K2LiYI6 (R3) by evGW0@PBEsol => calculated lowest direct band-gap energy E_dir 5.746 eV
3R-S₂W, +3% biaxial strain in the (0001) plane by GFN1-xTB (tight binding) (remark: doubtful: it relaxed to a cell whose proportions differ from the given one's by over 8%) => calculated lowest direct band-gap energy E_dir 1.728 eV [experimental value: unstrained S2W (3R, R3m): smallest direct gap 2.06 eV (77 K, A exciton transition energy, exciton binding not added)]
CaZnOS (P63mc), -1.5% uniaxial strain along [11-20] by SCAN0 => calculated lowest direct band-gap energy E_dir 5.028 eV [experimental value: unstrained CaZnOS (hexagonal, P63mc): band gap 3.7 eV]
Al₄As₂PSb (P4̄m2, No. 115), on the lattice of Ga4PAs2Sb by HISS => calculated lowest direct band-gap energy E_dir 1.878 eV
I2Br (C2), +2% uniaxial strain along [010] by HSE12s+SOC => calculated lowest direct band-gap energy E_dir 2.121 eV
AlInN₂ (R3m, No. 160), +1.6% biaxial strain in the (10-10) plane, other dimensions held by GW (G0W0 from HSE06) => calculated lowest direct band-gap energy E_dir 2.048 eV [experimental value: Al0.5In0.5N (alloy, wurtzite, P63mc): optical gap 2.56 eV (film, sputtered on sapphire, degenerate n-type 10^20-10^21 cm-3, Burstein-Moss shifted)]
wurtzite BeTe, at 2 GPa by DFT-LDA => calculated lowest direct band-gap energy E_dir 2.803 eV [experimental value: BeTe (F-43m) at ambient pressure: smallest direct gap 4.2 eV]
O₈Si₃Sn (C2/m, No. 12), on the lattice of GeSi3O8 by B3LYP => calculated lowest direct band-gap energy E_dir 6.948 eV
LaO₄V (I4₁/a, No. 88), started as I41/a by HSE06 hybrid DFT => calculated lowest direct band-gap energy E_dir 4.732 eV
AsGa₂InP₂ (I4̄m2, No. 119) by SCAN => calculated lowest direct band-gap energy E_dir 1.093 eV
Hg₂MgTe₄Zn (P3m1, No. 156) by HSE06 hybrid DFT => calculated lowest direct band-gap energy E_dir 0.860 eV, harmonic average of the effective mass of holes over crystal directions 0.180 m₀
BiBrS (P2₁/m, No. 11), -0.8% biaxial strain in the (100) plane by DD-r²SCANH => calculated lowest direct band-gap energy E_dir 3.009 eV [experimental value: BiBrS (Pnma): smallest direct gap 2.25 eV (nanostructure, optical absorption)]
Al₆AsBP₆ (R3m, No. 160) by HSE06 hybrid DFT => calculated lowest direct band-gap energy E_dir 1.423 eV
InS₂Sc (R3̄m, No. 166) by HSE06 hybrid DFT => calculated lowest direct band-gap energy E_dir 2.191 eV, ΔE (vs. R3m phase) -6.32 meV/atom
B5P2AsBi2 (C2), at 10 GPa by HSE06 hybrid DFT => calculated lowest direct band-gap energy E_dir 2.112 eV
AlInP₂ (P4̄m2, No. 115) by HSE06 hybrid DFT => calculated lowest direct band-gap energy E_dir 2.143 eV [experimental value: In0.5Al0.5P (zincblende random alloy, F-43m): smallest direct gap 2.6 eV (film, low-temperature optical absorption)]
HfO₄Sn (Pmmm, No. 47) by DFT-LDA => calculated lowest direct band-gap energy E_dir 1.940 eV
MgP4 (P21/c), at 10 GPa by optB88-vdW => calculated lowest direct band-gap energy E_dir 0.368 eV
Ga₂N₄ScY (P4mm, No. 99), on the lattice of YScIn2N4 by LC-ωPBE (remark: doubtful: this method may have relaxed the cell to another structure than the given one) => calculated lowest direct band-gap energy E_dir 6.842 eV
BaBr₂Cl₂Cs₂ (I4/mmm, No. 139), on the lattice of Cs2PbCl2Br2 by rSCAN => calculated lowest direct band-gap energy E_dir 5.045 eV
γ-InSe, +1.5% uniaxial strain along [1-100] by HSE06+D3(BJ) => calculated lowest direct band-gap energy E_dir 1.036 eV [experimental value: unstrained InSe (rhombohedral, R3m): smallest direct gap 1.35 eV]
CaF₆Pb (Fm3̄m, No. 225), at 6 GPa by GW (G0W0 from r²SCAN) => calculated lowest direct band-gap energy E_dir 8.077 eV
CsRbKSb (F-43m) by HSEsol => calculated lowest direct band-gap energy E_dir 1.608 eV
CdO₈Sc₄Zn (F4̄3m, No. 216) by DFT-LDA => calculated lowest direct band-gap energy E_dir 2.937 eV
P₂Pd (C2/c, No. 15), -2.4% uniaxial strain along [001], other dimensions held by HSE06 hybrid DFT => calculated lowest direct band-gap energy E_dir 1.528 eV, elastic strain energy 11.73 meV/atom, σ_uniaxial (tensile > 0) -9.505 GPa
PRhZr (F4̄3m, No. 216) by MS0 => calculated lowest direct band-gap energy E_dir 2.045 eV
AlSe₃TeTlZn (P1, No. 1), -1% biaxial strain in the (001) plane by B3LYP => calculated lowest direct band-gap energy E_dir 1.563 eV, elastic strain energy 1.038 meV/atom, mean in-plane stress (negative in compression) -0.574 GPa
ORb₂Se₂Zn₂ (C2/m, No. 12), +2% uniaxial strain along [100], other dimensions held by HSE06 hybrid DFT => calculated lowest direct band-gap energy E_dir 2.905 eV
BrClGaI (P2₁/m, No. 11) by DFT-LDA => calculated lowest direct band-gap energy E_dir 2.408 eV
MgGeTe2 (R-3m) by HSE06 hybrid DFT => calculated lowest direct band-gap energy E_dir 1.754 eV
YSc2Al2N5 (I4/mmm) by HSE06 hybrid DFT => calculated lowest direct band-gap energy E_dir 1.115 eV, harmonic average of the effective mass of holes over crystal directions 0.354 m₀
Ga₃S₂SeTe₃Tl₃ (P1, No. 1) by HSE06+D3(BJ) (remark: doubtful) => calculated lowest direct band-gap energy E_dir 1.171 eV